Simulation summary

Formula, Symmetry, Case, Method, Result, experimental value
CdZn3S3Se, Cm, "neutral O interstitial, 32-atom cell", HSE06, calculated largest eigenvalue gap in the neighborhood of the Fermi level 2.683 eV; calculated occupied-unoccupied gap 2.683 eV, -
CaGeO3 wollastonite, P-1, "Na substituting for Ca (site 3 of 3), 1 in 6", HSE06, calculated largest eigenvalue gap in the neighborhood of the Fermi level 4.021 eV; calculated occupied-unoccupied gap 1.097 eV; net spin magnetisation per cell 1 Bohr magnetons; largest local magnetic moment (spin contribution) 0.638 Bohr magnetons, -
In3Al2P5, #8, "neutral missing Al atom (site 1 of 2), 30 atoms per supercell", PBEsol, calculated largest eigenvalue gap in the neighborhood of the Fermi level 0.508 eV; calculated occupied-unoccupied gap 0.000 eV, "In3Al2P5 (alloy, P63mc): band gap 2.23 eV (nanostructure, 300 K, photoluminescence)"
chalcopyrite AgAlSe2, -, -, PBE0, calculated largest eigenvalue gap in the neighborhood of the Fermi level 2.957 eV; calculated occupied-unoccupied gap 2.957 eV, band gap 2.55 eV (chalcopyrite)
triclinic NbS3, -, "Si-on-S substitution (site 4 of 6), 1 of 24 replaced", HSE06, calculated largest eigenvalue gap in the neighborhood of the Fermi level 0.930 eV; calculated occupied-unoccupied gap 0.930 eV, undoped NbS3 (P-1): band gap 1.0 eV (photoconduction edge)
HgZn3SSe3, #1, "I-on-Se substitution (next to 4 Zn), 1 of 12 replaced", HSE06, calculated largest eigenvalue gap in the neighborhood of the Fermi level 1.371 eV; calculated occupied-unoccupied gap 0.000 eV, -
Lu4Zr3O12, #2, "Sc-on-Zr substitution (site 2 of 2), 1 of 6 replaced", HSE06, calculated largest eigenvalue gap in the neighborhood of the Fermi level 5.345 eV; calculated occupied-unoccupied gap 0.397 eV; net spin magnetisation per cell 1 Bohr magnetons; largest local magnetic moment (spin contribution) 0.384 Bohr magnetons, -
hexagonal ZnS, -, "Rh-on-Zn substitution, 1 of 18 replaced", HISS, calculated largest eigenvalue gap in the neighborhood of the Fermi level 2.758 eV; calculated occupied-unoccupied gap 2.758 eV; net spin magnetisation per cell 3 Bohr magnetons; largest local magnetic moment (spin contribution) 2.015 Bohr magnetons, undoped ZnS (P63mc): band gap 3.87 eV
In2Al3P3Sb2, #160, -, HSEsol, calculated largest eigenvalue gap in the neighborhood of the Fermi level 0.347 eV; calculated occupied-unoccupied gap 0.347 eV, -
Be2H3BO5, P1, "neutral Be vacancy (site 1 of 2), 33-atom cell", mTASK, calculated largest eigenvalue gap in the neighborhood of the Fermi level 7.872 eV; calculated occupied-unoccupied gap 0.184 eV, -
chalcopyrite CuInTe2, -, "Cr-on-In substitution, 1 of 8 replaced", r2SCAN0, calculated largest eigenvalue gap in the neighborhood of the Fermi level 0.519 eV; net spin magnetisation per cell 2.999 Bohr magnetons; largest local magnetic moment (spin contribution) 3.851 Bohr magnetons, undoped CuInTe2 (I-42d): band gap 0.95 eV
stannite-type Cu2ZnSiTe4, -, "Bi-on-Te substitution, 1 of 16 replaced", HSE06, calculated largest eigenvalue gap in the neighborhood of the Fermi level 0.392 eV; calculated occupied-unoccupied gap 0.000 eV, "undoped Cu2ZnSiTe4 (stannite, I-42m): band gap 1.47 eV (300 K, direct)"